DFT results

1. Ca₂BaPSb (P4mm, No. 99): DFT (LDA) volume 35.5 Å³ per atom
2. intermetallic Sc₂ZnIn (P4/mmm, No. 123), +2.25% shear strain between [100] and [001]: DFT (LDA) density of states within about 0.2 eV of the Fermi level 0.755 states/eV per atom, mean Fermi velocity 2.662 10⁵ m/s, energy relative to the unstrained cell 2.404 meV/atom, shear stress 1.787 GPa
3. TlAlPAs (P-4m2): DFT (LDA) (remark: doubtful: it includes the strain energy of another functional's geometry) formation energy -0.15 eV per atom
4. RbAuF6 (R-3m): DFT-PBEsol formation energy -1.56 eV per atom
5. MgCu₂HfTe₄ (magnesium copper hafnium telluride) (I4̄2m, No. 121): PET-OMat-S (machine-learned potential) shear modulus (Hill average) 12.27 GPa, Young's modulus (Hill average) 33.74 GPa, elastic constant C11 54.63 GPa, elastic constant C12 39.96 GPa, elastic constant C13 39.20 GPa, elastic constant C33 59.36 GPa
6. InGaBAlAs₄ (Pm, No. 6): DFT-HSE06 volume 21.7 Å³ per atom
7. Hf₄SiC₂P (P6̄m2, No. 187): PET-OMAD-S (machine-learned potential) formation energy -1.03 eV per atom
8. CN (Pnnm, No. 58), +0.5% biaxial strain in the (010) plane: HSE06+BSE refractive index at 589 nm with excitons 2.298 [measured: CN (Pbca): refractive index = 1.462 (film, at 670 nm, 100 K, two-laser interferometry)]
9. intermetallic FePdPt₂ (P4/mmm, No. 123): DFT (LDA) density of states within about 0.2 eV of the Fermi level 1.211 states/eV per atom, largest spin moment on one atom 3.076 μB
10. intermetallic CaTi₂Ir₂ (I4/mmm, No. 139), at 7.5 GPa: DFT-HSE06 theoretical band gap 0.00 eV
11. Ga₄BP₅ (R3m, No. 160): PET-OMAD-S (machine-learned potential) (remark: without LO-TO splitting) highest zone-center phonon frequency 711 cm⁻¹
12. Be₂Cd₂STe₃ (P3m1, No. 156): AM05 (remark: doubtful: it includes the strain energy of another functional's geometry) formation energy -0.25 eV per atom
13. Rb2PdCdHgCl8 (Cm): PET-OMat-S (machine-learned potential) highest zone-centre vibration of the computed cell 331.0 cm⁻¹
14. MgCu2SiS4 (Pmn21), -3.6% biaxial strain in the (010) plane: DFT-PBEsol static dielectric constant 9.0
15. ZnLuNO (P4/mmm, No. 123): PET-OMat-S (machine-learned potential) bulk modulus 160 GPa
16. Ni₂Ga₂Ge (nickel gallium germanide) (P3̄m1, No. 164): DFT (LDA) density of states within about 0.2 eV of the Fermi level 0.253 states/eV per atom
17. TaZrMn4 (F-43m), on the lattice of HfZrMn4: DFT-HSE06 net magnetic moment 1.82 μB per atom
18. AgIn2BiI6 (R3): DFT-PBEsol formation energy -0.54 eV per atom
19. Ga2Al2As3Sb (C2), -2% biaxial strain in the (001) plane: HISS volume 23.4 Å³ per atom
20. B82-AlZr₂: LAK volume 21.3 Å³ per atom
21. RhSn2 (Fm-3m), +2% biaxial strain in the (001) plane: DFT-r2SCAN volume 21.7 Å³ per atom [measured: unstrained RhSn2 (I4/mcm): volume = 19.25 Å³/atom (diffraction)]
22. CdAl₂Se₄ (cadmium aluminum selenide) (P4̄2m, No. 111): PET-OMAD-S (machine-learned potential) formation energy -0.75 eV per atom
23. MgCd3Te4 (Amm2): DFT-r2SCAN formation energy -0.69 eV per atom
24. BaLaSn₂O₆ (barium lanthanum tin oxide) (Fm3̄m, No. 225): DFT-HSE06 lowest optical phonon at the zone centre (negative if imaginary) -217.9 cm⁻¹